Simulation summary

PBEsol run on zirconium sulfide ZrS2 (space group P21/c) finished: volume = 19.8 Å³ per atom
SCAN run on tin phosphide Sn4P3 (space group R-3m), As substituting for P (AsP) (site 1 of 2), 1 out of 12 (remark: doubtful: it includes the strain energy of another functional's geometry) finished: substitution energy = -0.04 eV
GFN1-xTB (tight binding) run on cobalt ruthenium nickel silicide Co2RuNi2Si10 (space group Imm2) finished: elastic Debye temperature = 300.1 K
PET-OMAD-S (machine-learned potential) run on yttrium indium nitride YInN2 (space group P4/mmm), (110) surface, 9.5 Å slab finished: surface energy = 0.94 J/m²
PBEsol run on PtNi4 (space group C2/m) finished: energy of formation = -0.02 eV per atom
vdW-DF-cx run on lithium bismuth niobium oxide Li2BiNbO6 (space group R-3), (11-20) surface, 5.1 Å slab finished: ionization potential = 6.68 eV
r²SCAN run on indium telluride InTe, atomically thin sheet finished: electron affinity = 3.95 eV
PET-OMAD-S (machine-learned potential) run on lithium copper silver sulfide Li2CuAgS2 (space group P-4m2) finished: highest zone-centre vibration of the computed cell = 424.9 cm⁻¹, energy of mixing from LiCuS and LiAgS in the P42/mmc structure = 3.99 meV/atom
PBE run on (0001)-oriented ilmenite NiO3Ti surface, 9.2 Å slab finished: electron affinity = 4.83 eV
PBEsol run on (001)-oriented BN2Sc surface (space group C2/m), 9.8 Å slab (remark: doubtful: it includes the strain energy of another functional's geometry) finished: surface energy = 0.66 J/m²
PBE+D3(BJ) run on ScAsSe2Te (space group R3m) finished: volume = 24.0 Å³ per atom
PBEsol run on rock-salt GdN finished: volume = 14.9 Å³ per atom [experiment: volume 15.62 Å³/atom (diffraction)]